Computed values

Formula; Symmetry; Case; Theory; Remark; Result; measured
IrCr3; Pm-3n, #223; -; PBE0; -; formation energy 0.1 eV/atom; -
InYBa2Te5; Cmc2_1, #36; -; BLYP; -; "lattice constant a 4.664 Å; lattice constant b 21.176 Å; lattice constant c 14.750 Å"; a = 4.514, b = 20.087, c = 14.093 Å (153 K, X-ray diffraction, on the paper's own axes)
Ti5Sr2Ba3O15; C2/m, #12; -; revTPSS; -; volume 12 Å³/atom; -
Cu2CsI3; Cmcm, #63; at the r2SCAN+rVV10 geometry; HSE06 with spin-orbit coupling; -; calculated band gap 3.1 eV; -
copper metaborate CuB2O4; -; geometry optimized with r2SCAN; PBEsol; on the structure from r²SCAN, of the electrons alone, at long wavelengths; "refractive index 2.26; birefringence 0.272"; refractive index 1.75 (at 589 nm), size of the birefringence 0.0031 (at 800 nm, 293 K, static birefringence at the 1.55 eV probe energy)
zircon-type VYO4; -; -; RPBE; of the electrons alone, at long wavelengths; "refractive index 2.03; birefringence 0.216"; refractive index 2.1 (tetragonal, single crystal, average index), size of the birefringence 0.2268 (single crystal, at 589 nm, positive uniaxial)
W2BiSmO9; Pnma, #62; -; HSEsol; 4f levels left out; calculated least direct gap 4.44 eV; -
ThMn12-type Be12Ti; -; -; vdW-DF-cx; -; volume 9 Å³/atom; -
barite (BaSO4); -; -; HSE06; -; volume 15 Å³/atom; volume 14.46 Å³/atom (diffraction)
YCd4O(BO3)3; Cm; -; PBE; -; calculated band gap 2.0 eV; -
α-Nb2C; Pnma, #62; -; B3LYP; -; formation energy -0.6 eV/atom; Nb2C (phase not stated): formation enthalpy -190 kJ/mol (298 K)
β-FeB; Pnma; -; r2SCANh; -; "lattice constant a 5.520 Å; lattice constant b 2.931 Å; lattice constant c 4.141 Å"; a = 5.51, b = 2.95, c = 4.06 Å (powder, room-temperature XRD, on the paper's own axes)
GaCr2C; P6_3/mmc, #194; -; rev-vdW-DF2; -; "lattice constant a 2.864 Å; lattice constant c 12.425 Å"; a = 2.884, c = 12.605 Å (powder XRD)
A15 V3Ge; Pm-3n, #223; -; LDA; -; "isotropic shear modulus 38.6 GPa; isotropic Young's modulus 109 GPa; isotropic Poisson's ratio 0.415; elastic constant C11 242 GPa; elastic constant C12 202 GPa; elastic constant C13 202 GPa"; C11 296.6 GPa (single crystal, 300 K, ultrasonic pulse technique), C12 104.2 GPa (single crystal, 300 K, ultrasonic pulse technique)
CoZr2; I4/mcm, #140; -; r2SCAN+rVV10; in its own antiferromagnetic order; net magnetic moment 0.0 μB/atom; -
K2CrO4; Pnma; -; r2SCAN; -; static dielectric constant 7; static permittivity 7.3 (298 K, at 60 MHz)